Computed values

According to DFT (PBEsol), SnHgS2 in P-4m2 (remark: without LO-TO splitting) has a maximum zone-center phonon frequency (no LO-TO splitting) of 244 cm⁻¹. At the r2SCAN+SOC level, ordered Mg0.5Zn0.5Te in P-4m2 (remark: doubtful: it includes the strain energy of another functional's geometry) shows an enthalpy of formation of -0.8 eV atom⁻¹. As measured, unstrained Al4C3 (R-3m) has a volume of 11.42 Å³/atom (diffraction). According to PBE+D3(BJ), rhombohedral aluminum carbide (+1% (0001) biaxial strain) has a cell volume per atom of 11 A^3/atom. At the HSE06@PBE level, InBN2 in P-4m2 shows a calculated Eg of 2.0 eV.